Within DFT (PBEsol), Cu$_{2}$Al$_{2}$Rh in P4/m (biaxially strained by -1.5% in the (001) plane, cell otherwise fixed) is found to have an avg. NN distance r$_{NN}$ of 2.523 Å, a shortest bond length from Cu to its first coordination sphere of 2.505 Å and a longest center-to-vertex distance in the Cu coordination polyhedron of 2.811 Å. Within hybrid DFT (HSE06), TaLu$_{2}$YO$_{7}$ in Cmcm (under biaxial strain of +2.25% in the (001) plane) is found to have a calculated band-gap energy of 5.00 eV. HfSr$_{2}$O$_{4}$ in I4/mmm (at p = 15 GPa) was studied in hybrid DFT (HSE06), where its unit cell dimension a equals 3.959 Å, its unit cell dimension c equals 12.34 Å, its crystallographic density D$_{x}$ equals 7.175 g/cm^3 and its avg. NN distance r$_{NN}$ equals 2.093 Å. Within BEEF-vdW, TaTi$_{3}$Se$_{8}$ in P-3m1 (remark: doubtful: it includes the strain energy of another functional's geometry) is found to have a ΔE$_{f}$ of -1.00 eV/atom. PbBiSn$_{2}$Ag$_{12}$ in I4/mmm was studied in MACE-MPA-0 (machine-learned potential), where its Hill shear modulus equals 14.22 GPa, its isotropic Young's modulus in the Voigt–Reuss–Hill (VRH) scheme equals 39.64 GPa, its C$_{11}$ equals 83.39 GPa, its C$_{12}$ equals 47.45 GPa, its C$_{13}$ equals 55.51 GPa and its C$_{33}$ equals 74.86 GPa. HfFr$_{2}$Cl$_{6}$ in P-3m1 was studied in hybrid DFT (HSE06), where its calculated band-gap energy equals 5.61 eV. 1T'-TaTe$_{2}$ was studied in r²SCAN+D3(BJ), where its unit cell dimension a equals 14.81 Å, its lattice constant b equals 3.662 Å, its unit cell dimension c equals 9.444 Å, its crystallographic density D$_{x}$ equals 9.103 g/cm^3, its avg. NN distance r$_{NN}$ equals 2.736 Å and its ∠(a, c) of the conventional cell equals 111.2 degrees. In experiments on it, a = 14.76, b = 3.63, c = 9.32 Å (X-ray diffraction at room temperature, on the paper's own axes) and the density is 9.4 g/cm³ (monoclinic, 298 K). MgSnZn2O4 in Pmm2 was studied in DFT (r2SCAN) (remark: doubtful), where its harmonic mean of the directional hole effective masses equals 1.062 mₑ.